DFT results

At the DFT (PBEsol) level, Sc2YN3 in P-3m1 (uniaxial strain ε = -2% along [0001]) shows a V/N of 12.0 Å3/atom. At the DFT (r2SCAN) level, a sheet of In2Ga2Se3Te (remark: doubtful) shows an E_vac − E_VBM of 5.48 eV. According to MACE-MPA-0 (machine-learned potential), Ti2ZrHfSi4 in Pmm2 has a heat of formation of -0.53 eV atom⁻¹. According to DFT (PBEsol), Al5Cu in P-3m1 has a calculated Eg of 0.00 eV. According to PBE+D3(BJ), Li3Ag3F5Br in P3m1 has an electronic density of states near the Fermi level (within about 0.4 eV) of 0.080 states/eV per atom. At the DFT (PBE) level, BaFCl in F-43m shows a V/N of 28.1 Å3/atom. When BaFCl (P4/nmm) is measured, the volume is 23.25 Å³/atom (diffraction). According to SevenNet-0 (machine-learned potential), nickel indium sulfide thiospinel has a V/N of 21.1 Å3/atom. At the DFT (PBE) level, a 2D sheet of ScSbSeTe2 shows a calculated Eg of 1.01 eV. At the DFT (PBE) level, InBPAs in Pmm2 shows a lowest zone-centre optic mode frequency (negative when imaginary) of 70.61 cm-1. At the GFN1-xTB (tight binding) level, SbGa3AlP5 in R3m shows a V/N of 23.1 Å3/atom. According to GFN1-xTB (tight binding), In2AsP in P-4m2 ((001) in-plane biaxial strain of +2.4%) has a lowest zone-centre optic mode frequency (negative when imaginary) of 38.80 cm-1. At the SevenNet-0 (machine-learned potential) level, TaCuS3 in Pnma ((001) in-plane biaxial strain of -2%) shows a strain energy Es of 3.540 meV atom⁻¹ and a mean in-plane stress (negative in compression) of -1.401 GPa. According to DFT (PBEsol), ZrHfCaBaO6 in I-4 ((100) in-plane biaxial strain of -0.5%) has a direction-averaged hole mass mh (harmonic mean) of 1.269 m0, a strain energy Es of 0.833 meV atom⁻¹ and a mean in-plane stress (negative in compression) of -1.730 GPa. At the DFT (PBEsol) level, MgHgS2 in R3m shows a direction-averaged hole mass mh (harmonic mean) of 0.254 m0. At the DFT (PBEsol) level, AlW in Cmmm shows an electronic density of states near the Fermi level (within about 0.2 eV) of 0.469 states/eV per atom and an average Fermi velocity of 7.205 10⁵ m/s. At the revPBE level, alpha-quartz SiO2 in P3221 (-1% biaxial strain in the (0001) plane) shows a V/N of 13.1 Å3/atom. Experimentally, unstrained SiO2 (P3221) has a volume of 12.54 Å³/atom (diffraction).